Simulation summary

With r2SCAN, we obtain for In substituting for Ca (site 1 of 2) in NaCa2AgBr6 (R3) (1 in 6) a lattice constant a of 7.287 Å, a lattice constant c of 19.86 Å, a mean distance from the doped site to its 6 nearest neighbours of 2.920 Å and a change in volume per atom of 0.047 %.

With r2SCAN, we obtain for Zn2KBO3Br2 (R32, No. 155) a lattice constant a of 4.967 Å and a lattice constant c of 28.37 Å. In the lab, it shows a = 4.962, c = 28.199 Å (293 K, X-ray diffraction).

With r2SCAN, we obtain for a Cd substitutional on In (Cd_In) in InZn2La (Pmma, No. 51) (1-in-8 replacement) a lattice constant a of 5.373 Å, a lattice constant b of 4.277 Å, a lattice constant c of 7.740 Å, a mean distance from the doped site to its 4 nearest neighbours of 2.921 Å and a change in volume per atom of -0.292 %.

With r2SCAN, we obtain for Bi2In2CuAg (F222, No. 22) a lattice constant a of 5.623 Å, a lattice constant b of 9.856 Å and a lattice constant c of 10.23 Å.

With r2SCAN, we obtain for ZrHfCS (P-3m1, No. 164) a lattice constant a of 3.403 Å and a lattice constant c of 12.11 Å.

With r2SCAN, we obtain for CuBa2O2F2 (I4/mmm, No. 139) a lattice constant a of 3.909 Å and a lattice constant c of 14.64 Å.

With r2SCAN, we obtain for Ti4As3 (I-43d) a lattice constant a of 7.668 Å.

With r2SCAN, we obtain for Li substituting for Cu in Pt2CuZn (P4/mmm) (1 in 8) a lattice constant a of 3.971 Å, a lattice constant c of 3.493 Å, a mean distance from the doped site to its 12 nearest neighbours of 2.695 Å and a change in volume per atom of -0.176 %.

Calculations on ordered WSe0.5Te1.5 (P-6m2, No. 187) with r2SCAN+rVV10 yield a lattice constant a of 3.474 Å and a lattice constant c of 27.94 Å.

With PBEsol, we obtain for Au6GeBi2 (P-3m1, No. 164) a lattice constant a of 6.002 Å, a lattice constant c of 5.816 Å, a density of 15.31 g/cm³, a mean distance to the nearest neighbour of 2.716 Å and a shortest distance between two atoms of 2.599 Å.

With r2SCAN, we obtain for a Fe substitutional on Ir (Fe_Ir) in IrMo3 (Pm-3n, No. 223) (1-in-8 replacement) a lattice constant a of 4.960 Å, a mean distance from the doped site to its 12 nearest neighbours of 2.734 Å and a change in volume per atom of -0.430 %.

With HSE06, we obtain for ordered Cs0.5Li0.5CuBr2 (I222, No. 23) a lattice constant a of 6.745 Å, a lattice constant b of 8.661 Å, a lattice constant c of 9.327 Å, a density of 3.575 g/cm³, a mean distance to the nearest neighbour of 2.495 Å and a shortest distance between two atoms of 2.272 Å.

With PBEsol, we obtain for Ba2HgAsBi (Cmc21, No. 36) a lattice constant a of 4.775 Å, a lattice constant b of 17.25 Å, a lattice constant c of 8.367 Å, a density of 7.317 g/cm³, a mean distance to the nearest neighbour of 3.013 Å and a shortest distance between two atoms of 2.795 Å.

With r2SCAN+D3(BJ), we obtain for a Br substitutional on Se (Br_Se) (site 5 of 5) in ordered HfS0.5Se1.25Te0.25 (Pm, No. 6) (1-in-10 replacement) a lattice constant a of 6.477 Å, a lattice constant b of 3.731 Å, a lattice constant c of 12.65 Å, a mean distance from the doped site to its 3 nearest neighbours of 2.785 Å and a change in volume per atom of -0.268 %.

With r2SCAN, we obtain for a Fe substitutional on Co (Fe_Co) in GaPdCoTi (F-43m, No. 216) (1-in-8 replacement) a lattice constant a of 6.052 Å, a mean distance from the doped site to its 8 nearest neighbours of 2.608 Å and a change in volume per atom of -0.038 %.

With HSE06, we obtain for a Zn substitutional on Cu (Zn_Cu) in Cu2SiS3 (Cmc21, No. 36) (1-in-12 replacement) a lattice constant a of 6.411 Å, a lattice constant b of 11.01 Å, a lattice constant c of 6.143 Å, a mean distance from the doped site to its 4 nearest neighbours of 2.357 Å and a change in volume per atom of 1.078 %.

With PBEsol, we obtain for a Li substitutional on Zn (Li_Zn) in Zn2Mg2SrGe2 (R-3m, No. 166) (1-in-8 replacement) a lattice constant a of 4.448 Å, a lattice constant c of 24.97 Å, a mean distance from the doped site to its 7 nearest neighbours of 2.794 Å and a change in volume per atom of 0.369 %.

With r2SCAN, we obtain for Sb substituting for Si in CsKSiH6 (F-43m) (1 in 8) a lattice constant a of 8.306 Å, a mean distance from the doped site to its 6 nearest neighbours of 1.884 Å and a change in volume per atom of 2.973 %.

Calculations on a (110) thin film of Zn2Ag6Au (thickness ≈ 11 Å, indices referred to the ordered cell) with PBEsol yield a lattice constant a of 5.332 Å, a lattice constant b of 9.764 Å, a mean distance to the nearest neighbour of 2.622 Å and a height between the outermost atoms of 10.09 Å.

Calculations on In5CsS8 (C2/m, No. 12) with r2SCAN yield a lattice constant a of 19.19 Å, a lattice constant b of 3.890 Å and a lattice constant c of 9.391 Å.

Calculations on Li5HF4 (R-3m) with r2SCAN yield a lattice constant a of 2.823 Å and a lattice constant c of 34.69 Å.

With r2SCAN, we obtain for Sc4CuTe (P21/m) a lattice constant a of 5.759 Å, a lattice constant b of 6.031 Å, a lattice constant c of 8.058 Å and a β of the conventional cell of 109.9 °.

With r2SCAN, we obtain for Ge5Si (P31m, No. 157) a lattice constant a of 6.865 Å and a lattice constant c of 6.549 Å.

With r2SCAN, we obtain for Bi substituting for Hg (site 3 of 3) in Hg5Se3Te2 (Cm) (1 in 15) a lattice constant a of 7.755 Å, a lattice constant b of 22.53 Å, a lattice constant c of 4.558 Å, a mean distance from the doped site to its 4 nearest neighbours of 2.942 Å and a change in volume per atom of 2.165 %.

Calculations on Y6C3Se2 (C2/m) with r2SCAN yield a lattice constant a of 6.442 Å, a lattice constant b of 11.16 Å and a lattice constant c of 6.899 Å.

With r2SCAN, we obtain for CrHf2N3 (Immm, No. 71) a lattice constant a of 3.127 Å, a lattice constant b of 4.481 Å, a lattice constant c of 9.359 Å, a density of 11.42 g/cm³, a mean distance to the nearest neighbour of 2.173 Å and a shortest distance between two atoms of 2.170 Å.

Calculations on Al2GaNiRh2Ti3 (Amm2, No. 38) with r2SCAN yield a lattice constant a of 3.026 Å, a lattice constant b of 12.20 Å and a lattice constant c of 7.101 Å.

With r2SCAN, we obtain for a Si substitutional on Ge (Si_Ge) (10-fold site) in Ti6ZrGe4 (C2/m, No. 12) (1-in-12 replacement) a lattice constant a of 9.452 Å, a lattice constant b of 5.457 Å, a lattice constant c of 7.708 Å, a mean distance from the doped site to its 10 nearest neighbours of 2.706 Å and a change in volume per atom of -0.282 %.

Calculations on Pt7Rh2 (P-31m, No. 162) with r2SCAN yield a lattice constant a of 4.794 Å and a lattice constant c of 6.761 Å.

Calculations on Sb substituting for Se (site 1 of 3) in Cd7Se3Te4 (R3m) (1 in 9) with r2SCAN yield a lattice constant a of 4.524 Å, a lattice constant c of 77.41 Å, a mean distance from the doped site to its 4 nearest neighbours of 2.774 Å and a change in volume per atom of 0.802 %.

With r2SCAN, we obtain for Co2Hf3Ge4 (C2/m) (remark: doubtful: a missing or small moment may come from starting with too little spin, or none) a lattice constant a of 10.08 Å, a lattice constant b of 3.967 Å and a lattice constant c of 7.605 Å.

With r2SCAN, we obtain for In2CuNiPd (P3m1, No. 156) a lattice constant a of 4.314 Å, a lattice constant c of 5.232 Å, a density of 9.027 g/cm³, a mean distance to the nearest neighbour of 2.545 Å and a shortest distance between two atoms of 2.496 Å.